Calculated properties

* PtNi5 in C2/m, (100) surface, 6.1 Å film: GGA-PBEsol surface energy γ 2.5 J/m^2
* monoclinic Ni$_3$PdSiGe$_3$ in Pm, monoclinic: GGA-PBEsol D(E) averaged from about 0.4 eV below to about 0.4 eV above E$_F$ 0.312 states/eV per atom, formation energy referenced to the P21/m phases of Pd$_4$SiGe$_3$ and Ni$_4$SiGe$_3$ 18.51 meV atom⁻¹
* CoAl$_6$, film, in (100) orientation,, about 9 Å thick ({310} on the underlying cubic axes), with Fe for the outermost Al: r2SCAN+rVV10 (remark: doubtful) E$_{vac}$ − E$_F$ 4.5 eV
* tetragonal FeS: rVV10 atomic volume 16 Å^3/atom; vs measured: volume 16.98 Å³/atom (diffraction)
* SrNbRu2Si2 in P4mm, Bi substituting for Si (site 2 of 2), 12.5% Bi: GGA-PBE unit cell dimension a 4.123 Å, lattice constant c 7.178 Å, average distance from the dopant site to its 4 nearest neighbors 2.915 Å, relative change in mean atomic volume 1.261 %
* GeSn2Si3N8 in Pm: GGA-PBEsol average distance from Si to its 4 nearest neighbors 1.759 Å, average distance from Sn to its 4 nearest neighbors 2.018 Å
* ZrS$_2$, neutral S-site vacancy (V$_{S}$) in a sheet, 36-atom cell: r²SCAN E$_{vac}$ − E$_F$ 5.1 eV
* trigonal Hf$_3$SSe$_5$ in P3m1, trigonal: HSEsol calculated largest gap near E$_F$ 0.896 eV, calculated energy gap between occupied and unoccupied states 0.896 eV
* rhombohedral Bi in R$\bar{3}$m, rhombohedral, (0001) face, 11.5 Å film: GGA-PBEsol (remark: doubtful) D(E) averaged from about 0.2 eV below to about 0.2 eV above E$_F$ 0.098 states/eV per atom
* orthorhombic Sc$_3$AlN$_4$ in Pmmm, orthorhombic: PET-OMAD-S (machine-learned potential) atomic volume 11 Å^3/atom
* monoclinic Pt$_2$STe in P2$_1$/m, monoclinic, (010) face, 7.5 Å film: GGA-PBEsol surface energy γ 1.0 J/m^2
* orthorhombic PbBr$_2$ in Cmce, orthorhombic: HSE06@PBE calculated band gap 3.3 eV; vs measured: PbBr2 (Pnma): band gap 4.23 eV (from exciton spectrum)